Simulation summary

LAK predicts that CsRbNaAlH6 (F-43m) has a V/N of 15.2 Å³/atom.

SevenNet-l3i5 (machine-learned potential) gives BaSr5Mg2Ag4 (I4/mmm) a V/N of 34.3 Å³/atom.

As measured, AlSb (F-43m) has a volume of 28.86 Å³/atom (diffraction). PBEsol+D3 gives wurtzite AlSb a V/N of 28.7 Å³/atom.

Measurements on unstrained TiO2 (I41/amd) find a volume of 11.35 Å³/atom (298 K, diffraction). PBEsol predicts that anatase (TiO2) (ε_[110] = +1.5%, uniaxial) has a V/N of 11.4 Å³/atom.

r2SCAN+SOC gives ZrHfC2 (R3m) a V/N of 16.1 Å³/atom.

HSE06 gives Hf2GaN (P6_3/mmc) a V/N of 15.4 Å³/atom.

GFN1-xTB (tight binding) gives SnSi7 (Cm) (-0.8% biaxial strain in the (001) plane) a V/N of 22.7 Å³/atom.

r2SCAN predicts that LaPdAs (Cmcm) has a V/N of 22.4 Å³/atom.